Simulation summary

Ta3Mo3Ga2C4 (P3m1) by revTPSS => DOS near EF (about ±0.4 eV) 0.423 states/eV per atom
Zn2PI (R-3m) by r²SCAN => DOS near EF (about ±0.2 eV) 0.181 states/eV per atom, average vF 5.618 10⁵ m/s
MgZnTe2 (P-4m2) by r²SCAN => theoretical direct band gap 2.014 eV
Ga1 In1 S2, 2D slab, uniaxial Δa/a0 = +0.5%, with a the shortest lattice vector by PBE => E_strained − E_unstrained 0.107 meV per atom, uniaxial membrane stress (negative in compression) 0.312 N/m
Cr1 S2 (Fd3̄m, No. 227), Fd-3m input geometry by HSE06 => magnetic moment 0.8 μB/atom
B2 Co1 Fe1 (P2₁/m, No. 11), -3% biaxial strain parallel to (100) by PET-OMat-S (machine-learned potential) => mean atomic volume 8 A^3/atom
As1 Na3 Se4 (P4̄2₁c, No. 114) by PBE+D3(BJ) => hole eff. mass (directional harmonic avg.) 0.745 m₀
L12 Ni₃Pd (Pm3̄m, No. 221) by PBEsol => magnetic moment 0.6 μB/atom; vs experiment: Ni0.75Pd0.25 (alloy, Fm-3m): saturation moment per atom = 0.59 μB
Ag1 P1 Se2 (C2/m, No. 12) by MACE-MPA-0 (machine-learned potential) (remark: doubtful: it relaxed to a cell whose proportions differ from the given one's by over 8%) => E_form 0.0 eV/atom
Hf1 N3 W2 (P3̄m1, No. 164), under 4 GPa by PBE => DOS near EF (about ±0.2 eV) 0.409 states/eV per atom
Nb1 Se4 V1 (Cmmm, No. 65) by MS2 => magnetic moment 0.3 μB/atom
CsInMoS4 (F-43m), on the lattice of CsLiMoS4 by HSEsol => theoretical band-gap energy 0.0 eV
Cl5 La2 Na2 Sb1 (I4/mmm, No. 139) by PBE+D3(BJ) => mean atomic volume 33 A^3/atom
InGaScN3 (I4mm) by HSE03 => theoretical band-gap energy 1.0 eV
H1 La1 O1 (Fddd, No. 70) by optB88-vdW => mean atomic volume 18 A^3/atom
Co3 Ru1 Si4 (R3, No. 146), +0.5% [11̄00] uniaxial strain by PBEsol => length of lattice vector a 6.341 Å, unit cell dimension c 7.786 Å, ρ_calc 7.194 g/cc, average nearest-neighbor distance ⟨dNN⟩ 2.307 Å, shortest Ru–neighbor distance in the first coordination shell 2.363 Å, d_max from Ru to its first coordination shell 2.796 Å
Cd1 Hg1 Te4 Zn2 (P4̄2m, No. 111) by PET-OMat-S (machine-learned potential) => mean atomic volume 33 A^3/atom
β-quartz SiO₂, +0.8% biaxial strain parallel to (0001) by PBEsol => mean atomic volume 14 A^3/atom; vs experiment: unstrained SiO2 (P6222): volume = 13.23 Å³/atom (diffraction)
Ca2 O6 Ti1 Zr1 (P4mm, No. 99) by SevenNet-0 (machine-learned potential) (remark: doubtful: it relaxed to a cell whose proportions differ from the given one's by over 8%) => lowest ω_opt(Γ) (< 0 if imaginary) 89.85 cm⁻¹
Ca1 Cl4 Mg1 (C2/m, No. 12), +2% [010] uniaxial strain by r2SCAN0 => theoretical band-gap energy 7.5 eV
Mo2 Nb1 W1 (P2/m, No. 10) by revPBE => DOS near EF (about ±0.2 eV) 0.460 states/eV per atom, average vF 7.505 10⁵ m/s
alpha-LiAlO₂ (R3̄m, No. 166), +0.5% [0001] uniaxial strain by HSE06@PBE => theoretical band-gap energy 8.3 eV
Co2 Fe1 Ni1 (P4/mmm, No. 123) by MACE-MPA-0 (machine-learned potential) => mean atomic volume 11 A^3/atom
Ge4 Hf1 Si4 Ti2 Zr1 (C222, No. 21), -1.5% [010] uniaxial strain by LAK => theoretical band-gap energy 0.0 eV